[r²SCAN] In2S (P6_3/mmc, no. 194) (remark: doubtful): DOS within ~0.2 eV of EF = 0.340 states/eV per atom
[r²SCAN] BaLi4Sb2 (R-3m, no. 166): me* = 0.41 mₑ
[r²SCAN] La4Pt2Pd2As3P (C2, no. 5), biaxially strained by -2% in the (001) plane: average volume per atom = 22 Å³/atom
[PBEsol] SnPbTi2O6 (Amm2, no. 38): lowest zone-center optical phonon frequency (negative if imaginary) = 20.16 cm⁻¹
[GW (G0W0@PBE)] orthorhombic CdTiO3 (Pnma, no. 62), uniaxially strained by -0.8% along [001]: computed Eg^dir = 3.673 eV, median optical excitation energy = 6.915 eV [experimental value: unstrained CdTiO3 (Pnma): band gap 2.8 eV (powder, diffuse reflectance)]
[PBEsol] Ga4AlAs5 (I-4, no. 82), under biaxial strain of +1.5% in the (001) plane, other dimensions fixed (remark: without LO-TO splitting): highest Γ-point phonon frequency = 332 cm⁻¹
[MACE-MPA-0 (machine-learned potential)] GdMoO4 (I41/amd): VRH shear modulus G = 28.95 GPa, VRH Young's modulus = 79.91 GPa, C11 = 130.7 GPa, C12 = 89.86 GPa, C13 = 86.31 GPa, C33 = 251.2 GPa
[PBEsol+D3(BJ)] Ag3CuS2 (I4_1/a, no. 88), biaxially strained by +1.6% in the (001) plane: computed Eg^dir = 1.171 eV [experimental value: Ag3CuS2 (I41/amd): optical gap 1.05 eV (at room temperature, by diffuse reflectance, on a powder)]
[PBEsol] CrTi2NbN4 (Cm, no. 8), uud state: DOS within ~0.4 eV of EF = 0.481 states/eV per atom, spin polarisation of the electronic states near the Fermi level = 4.20 %, maximum local spin moment = 1.818 Bohr magnetons, E − E(FM start) = 73.42 meV per Cr atom
[PET-OMat-S (machine-learned potential)] Cr4AlN3 (P6_3/mmc, no. 194): enthalpy of formation = -0.4 eV atom⁻¹
[r²SCAN] In2PbFeCl6 (R-3, no. 148), uniaxially strained by -1.6% along [11-20]: computed energy gap = 0.8 eV
[rVV10] C11H17NO3 (P1, no. 1), at a pressure of 2 GPa: average volume per atom = 7 Å³/atom [experimental value: C11H17NO3 (P1) at ambient pressure: volume 8.79 Å³/atom (150 K, diffraction)]
[r²SCAN] Ni2AgIr4 (Imm2, no. 44): DOS within ~0.2 eV of EF = 1.118 states/eV per atom
[r²SCAN] CaMgHg2Zn3S7 (Cm, no. 8), at a pressure of 1 GPa: computed energy gap = 1.8 eV
[r²SCAN+rVV10] B4N2PSb (Cm, no. 8): unit-cell edge length a = 13.34 Å, cell length b = 2.666 Å, unit-cell parameter c = 5.348 Å, D_calc = 4.082 g cm⁻³, mean nearest-neighbour distance = 1.643 Å, lattice parameter β (conventional cell) = 106.6 deg
[PBEsol] Ba6Au3Sb2As (C2/m, no. 12), ordered variant in C2/m: computed energy gap = 0.5 eV